Computed values

| compound | functional | volume per atom [Å³ per atom] | expt. |
|---|---|---|---|
| alpha-ThSi2-type CaSi<sub>2</sub> | PBEsol | 20 | CaSi2 (P-3m1): volume = 22.25 Å³/atom (diffraction) |